{"compound": "WSSe", "space_group": "No. 160", "method": "PBEsol+SOC", "computed E_gap [eV]": 0.65, "experiment": "WSSe (R3m): optical gap = 1.77 eV (film, 1 layer, 295 K, micro-photoluminescence peak)"}
{"compound": "Ta₆HfC₇", "space_group": "No. 71", "method": "r2SCAN+rVV10", "formation energy per atom [eV per atom]": -0.82}
{"compound": "ZrN", "space_group": "No. 194", "system": "(11-20) biaxial strain, ε_∥ = -1.5%, ε_⊥ = 0", "method": "PET-MAD-S 1.6 (machine-learned potential)", "elastic strain energy [meV per atom]": 10.66, "mean biaxial stress (tension positive) [GPa]": -9.768}
{"compound": "Hg2SSe", "space_group": "P3m1", "system": "-3% biaxial strain in the (0001) plane", "method": "r2SCANh", "remark": "doubtful: the k-mesh, or the interpolation on it, may be too coarse", "computed smallest direct gap [eV]": 0.252}
{"compound": "Na4OsN2S", "space_group": "P4/mmm", "method": "DFT-r2SCAN", "V/N [Å^3/atom]": 16.2}
{"compound": "SrZrO3", "space_group": "P4mm", "system": "at 5 GPa", "method": "DFT-PBE", "V/N [Å^3/atom]": 14.0, "experiment": "SrZrO3 (Pnma) at ambient pressure: volume = 13.79 Å³/atom (diffraction)"}
{"compound": "cubic BaZrO3", "space_group": "Pm-3m", "method": "PET-MAD-S 1.6 (machine-learned potential)", "V/N [Å^3/atom]": 14.8, "experiment": "volume = 14.73 Å³/atom (diffraction)"}
{"compound": "CsCdI₂Br", "space_group": "No. 47", "method": "DFT (LDA)", "computed E_gap [eV]": 1.10}
{"compound": "HfSnO₄", "space_group": "No. 88", "system": "pressurized to 8 GPa", "method": "PET-OMAD-S (machine-learned potential)", "V/N [Å^3/atom]": 10.8}
{"compound": "ordered Hf₀.₅Ti₀.₅Te₂", "space_group": "No. 164", "system": "uniaxially strained by -1% along [11-20]", "method": "PBE+D3(BJ)", "average transverse strain [%]": 0.216}
{"compound": "Cs2LiLaCl6", "space_group": "I4/mmm", "method": "DFT-PBE", "V/N [Å^3/atom]": 31.8}
{"compound": "Ta₂NbSi₆", "space_group": "No. 21", "system": "uniaxially strained by +2.4% along [010]", "method": "PET-MAD-S 1.6 (machine-learned potential)", "elastic strain energy [meV per atom]": 7.406, "σ_uniaxial (tensile > 0) [GPa]": 6.801}
{"compound": "Li₄NiHg₂Sn", "space_group": "No. 160", "method": "WC", "average DOS within approximately ±0.2 eV of the Fermi level [states/eV per atom]": 0.338}
{"compound": "KBiTi₂O₆", "space_group": "No. 123", "method": "DFT-PBEsol", "computed E_gap [eV]": 1.85, "experiment": "K0.5Bi0.5TiO3 (alloy, P4mm): optical gap = 3.01 eV (ceramic, direct, UV-visible)"}
{"compound": "PdNiSi2", "space_group": "P21/m", "method": "DFT-r2SCAN", "remark": "doubtful: it includes the strain energy of another functional's geometry", "formation energy per atom [eV per atom]": -0.47}
{"compound": "ordered HgSe₀.₅Te₀.₅", "space_group": "No. 166", "method": "DFT-PBE", "V/N [Å^3/atom]": 26.7}